Simulation summary

Formula; Method; V/N [Å³/atom]; experiment
4H-silicon carbide; PET-OMAD-S (machine-learned potential); 10.4; SiC (R3m): volume 10.36 Å³/atom (diffraction)